Formula  Symmetry  Case  Theory  Remark  Mean atomic volume [Å3/atom]  experiment
InPS2Te2  C2  -  PET-OMAD-S+D3(BJ) (machine-learned potential)  doubtful: it relaxed to a cell whose proportions differ from the given one's by over 8%  26.7  -
TaNbO5  No. 6  -  DFT-PBEsol  -  13.8  -
CuHg3  No. 221  -  DFT (LDA)  -  18.3  -
Ru3AuAlB7  No. 6  -  PET-MAD-S 1.6 (machine-learned potential)  -  10.3  -
RuSi (ruthenium monosilicide)  No. 216  -  DFT-PBEsol  -  18.2  -
WGePt  Amm2  -  DFT-PBE  -  16.1  -
TiNbRu2  No. 225  -  DFT-PBEsol  -  14.8  -
SnSiGe2  No. 115  -  GFN1-xTB (tight binding)  -  25.2  -
Ge2HfNbO6  I4mm  at 6 GPa  MACE-MPA-0 (machine-learned potential)  -  13.5  -
CaMgF4  No. 63  -  DFT-PBE  -  13.7  -
LuScTa2O8  No. 8  -  SevenNet-0 (machine-learned potential)  -  13.2  -
Zn4TeSSe2  No. 6  -  MACE-MPA-0 (machine-learned potential)  -  24.2  -
Cu2SiO4  I41/amd  +1.6% biaxial strain in the (001) plane  SevenNet-l3i5 (machine-learned potential)  -  11.0  -
rock-salt mercury telluride  -  -  PET-OMAD-S (machine-learned potential)  -  27.0  HgTe (F-43m): volume = 33.50 Å³/atom (diffraction)
W2Mo2Se3Te5  No. 156  ε_[0001] = -2%, uniaxial  rev-vdW-DF2  -  23.1  -
Ba2SrIrO6  No. 225  -  MACE-MPA-0 (machine-learned potential)  -  16.3  Ba2SrIrO6 (R-3m): volume = 15.63 Å³/atom (298 K, diffraction)
InBN2  No. 156  -  revTPSS  -  10.5  -
CaCuSe2  P4/mmm  -  DFT-PBE  -  23.4  -
YScGa4N6  No. 8  biaxial ε∥ = -2.4%, (001) plane  DFT-PBE  -  12.8  -
SnGe2O6  No. 15  biaxial ε∥ = +1%, (001) plane  DFT-r2SCAN  -  13.5  -
GeCoSi  No. 216  -  MS2  -  13.4  -
Ba2ScVN4  No. 99  biaxial ε∥ = -2.4%, (100) plane  PET-OMAD-S (machine-learned potential)  -  15.5  -
Mg3ZnO4  No. 15  -  rigid-ion Morse (force field)  -  9.4  -
GeBi2SeTe3  No. 44  -  PET-OMAD-S (machine-learned potential)  -  31.7  -
ScGa3O6  No. 8  -  MACE-MPA-0 (machine-learned potential)  -  10.9  -
Sn6As3I2Cl  No. 12  at p = 0.5 GPa  DFT-PBE  -  30.1  -
strontium carbide-I  -  -  PET-OMAD-S (machine-learned potential)  -  18.4  volume = 19.09 Å³/atom (diffraction)
NaCl-type lutetium monosulfide  -  biaxial ε∥ = -2%, (110) plane  PBE+D3(BJ)  -  18.2  unstrained LuS (Fm-3m): volume = 18.85 Å³/atom (diffraction)
HfZrTi2N4  No. 47  biaxial ε∥ = -0.8%, (010) plane  SevenNet-l3i5 (machine-learned potential)  -  10.8  -
CaZn2N2  No. 164  -  PET-OMAD-S (machine-learned potential)  -  12.1  -
rock-salt GaAs  Fm-3m  -  DFT-PBE  -  20.1  GaAs (F-43m): volume = 22.59 Å³/atom (diffraction)
TiTa  No. 166  -  DFT-PBEsol  -  17.5  -